Computed values

Ti4TaB6 [Amm2] was studied in r²SCAN, where its formation enthalpy equals -0.96 eV per atom. Within r²SCAN, CaGa [Cmcm] is found to have a formation enthalpy of -0.54 eV per atom. BaZnF4 [Cmc21] was studied in r²SCAN, where its formation enthalpy equals -3.41 eV per atom. O3-Na3Ni2SbO6 was studied in r2SCAN+U, where its formation enthalpy equals -1.73 eV per atom. C16 Zr2Ni was studied in r²SCAN, where its formation enthalpy equals -0.30 eV per atom. Measurements on it find a formation enthalpy of -93.5 kJ/mol (by direct synthesis calorimetry). Within r²SCAN, TlPaO3 [Pm-3m] is found to have a formation enthalpy of -2.95 eV per atom. HfTi2Sb [P42/mmc] was studied in GGA-PBEsol, where its formation enthalpy equals -0.35 eV per atom. ilmenite-type CdGeO3 was studied in r²SCAN, where its formation enthalpy equals -1.63 eV per atom. Within r²SCAN, RbSrBr3 [Cmcm] is found to have a formation enthalpy of -2.26 eV per atom. Within r²SCAN, scheelite-type KReO4 is found to have a formation enthalpy of -2.05 eV per atom. In experiments on it, the formation enthalpy is -1097 kJ/mol (298 K). Within r²SCAN, Mn7GaN2 [P4/mmm] is found to have a formation enthalpy of -0.36 eV per atom. Sc2BiAs [P63/mmc] was studied in r²SCAN, where its formation enthalpy equals -1.21 eV per atom. KTi4N5 [R-3m] was studied in r²SCAN, where its formation enthalpy equals -1.62 eV per atom. Within HSE, BaLa2Sc2O7 [P42/mnm] is found to have a formation enthalpy of -3.52 eV per atom. GaV3O8 [Cm] was studied in HSE, where its formation enthalpy equals -2.37 eV per atom. BaAgTeF [P4/nmm] was studied in r²SCAN, where its formation enthalpy equals -2.20 eV per atom. LaVO3 [Pnma] was studied in r²SCAN, where its formation enthalpy equals -3.29 eV per atom. Within r²SCAN, K2GeTeO6 [R3] is found to have a formation enthalpy of -1.65 eV per atom. Pb4Zr3TiO12 [I4mm] was studied in r2SCANh, where its formation enthalpy equals -2.66 eV per atom. InGeSe [R-3m] was studied in optB86b-vdW, where its formation enthalpy equals -0.32 eV per atom. Within r2SCAN+U, Li7W5O16 [P1] is found to have a formation enthalpy of -2.20 eV per atom. Within r2SCAN+rVV10, BeB2C2 [Pmmn] is found to have a formation enthalpy of -0.15 eV per atom. Within r²SCAN, MgZrO3 [R3c] is found to have a formation enthalpy of -3.39 eV per atom. Within r2SCAN+rVV10, zinc-blende GeSi [F-43m] is found to have a formation enthalpy of 0.01 eV per atom.